rhombohedral Au$_3$K$_3$P$_2$ in R$\bar{3}$m, #166
functional: r2SCAN, without spin-orbit coupling, averaged at 300 K
⟨m$_h$*⟩: 0.76 m₀

monoclinic BrCaSe in P2$_1$/c, #14
functional: DFT-HSE06
calculated E$_g$ (direct): 2.07 eV

hexagonal molybdenum(IV) selenide in P6$_3$/mmc, #194
functional: DFT-r2SCAN
effective mass of electrons: 0.57 m₀
expt.: MoSe2 (1H monolayer, P63/mmc): electron mass 0.8 m_e (monolayer, temperature dependence of Shubnikov-de Haas oscillation amplitude)

monoclinic BrClLiO$_2$ in C2/m, #12
functional: r2SCAN+D4
volume: 19.6 Å³/atom

trigonal zinc phosphorus triselenide in P$\bar{3}$1m, #162
functional: r2SCAN+rVV10
effective mass of electrons: 0.20 m₀

Sr2GaTaO6 in I4/m
functional: a calculation of effective masses (r2SCAN on HSE06's structure, without spin-orbit coupling)
minimum eigenvalue of the hole effective-mass tensor: 1.15 m₀
highest hole effective mass in any crystal direction: 2.71 m₀
vertical energy spacing from the valence band edge to the next band below: 0.00 eV
smallest splitting between the lowest and next conduction bands near the conduction band minimum: 0.00 eV
minimum splitting between the top two valence bands near the VBM: 0.00 eV

trigonal AgAuTe$_2$ in P$\bar{3}$m1, #164
functional: r2SCAN+rVV10
crystallographic density D$_x$: 9.48 g/cm³
decomposition energy ΔE$_d$ (compound minus competing phases): 127 meV per atom
cohesive energy: 2.95 eV atom⁻¹
total DOS at the Fermi energy: 0.55 per eV per atom

AuCu3-type In$_3$Th
functional: DFT-r2SCAN
volume: 26.4 Å³/atom
expt.: volume 30.51 Å³/atom (diffraction)

tetragonal ReScZr in I4mm, #107
functional: r2SCAN+rVV10
net magnetization: 0.00 μB/atom

Na3As-type trisodium antimonide
functional: r2SCAN with spin-orbit coupling
E$_{inv}$ (r2SCAN, negative for inverted bands): 0.85 eV

hexagonal BaC$_3$Pt in P6/mmm, #191
functional: DFT-r2SCAN
ρ(300 K) for 8 nm × 8 nm wire from r2SCAN: 15.8 μΩ cm

orthorhombic aluminium oxide in Cmc2$_1$, #36
functional: DFT-r2SCAN
heat of formation: -3.27 eV atom⁻¹
expt.: Al2O3 (corundum, R-3c): formation enthalpy -1675.7 kJ/mol (single crystal, 298.15 K, combustion calorimetry)